First-principles data

Compound  Symmetry  Case  Functional  Remark  Average volume per atom [A^3/atom]  experiment
Pb6S2Se3Te  C2/m  -  DFT-PBEsol  -  28.3  -
orthorhombic NbWPd2  Pmmm  -  SevenNet-0 (machine-learned potential)  -  15.8  -
rhombohedral NaCa2CsCl6  R3  -  DFT (r2SCAN)  -  29.6  -
bct Si  I4/mmm  uniaxial strain ∥ [001]: -0.75%  WC  -  21.4  unstrained Si (Fd-3m): volume 20.02 Å³/atom (diffraction)
monoclinic InAlSe3  Cc  -  DFT-PBEsol  -  26.7  -
BaGa2PbO6  R-3  -  DFT (r2SCAN)  -  15.6  -
MgCN2  P63/mmc  -  DFT (LDA)  -  10.4  -
orthorhombic ZnPb3S2Se2  Pmm2  -  DFT-PBEsol  -  25.1  -
ZrHf2CuN  P4/mmm  -  DFT (r2SCAN)  -  16.7  -
hexagonal AlCu  P6/mmm  -  hybrid DFT (HSE06)  -  15.2  AlCu (C2/m): volume 14.03 Å³/atom (diffraction)
tetragonal Ag2Zn  I4/mmm  (100) biaxial strain, ε = +2.4%  MACE-MPA-0 (machine-learned potential)  doubtful: it relaxed to a cell whose proportions differ from the given one's by over 8%  17.0  -
orthorhombic MgAgAl  Imma  -  DFT-PBEsol  -  17.9  -
orthorhombic TiAl3  Pmmm  -  rev-vdW-DF2  -  16.2  -
tetragonal BaGa6  P4/mmm  -  DFT-PBEsol  -  21.5  -
monoclinic CsC2O2  C2/m  uniaxial strain ∥ [010]: +1.2%  MACE-MPA-0 (machine-learned potential)  doubtful: it relaxed to a cell whose proportions differ from the given one's by over 8%  20.2  -
rhombohedral SrHfO3  R-3  -  SOGGA11  -  15.6  -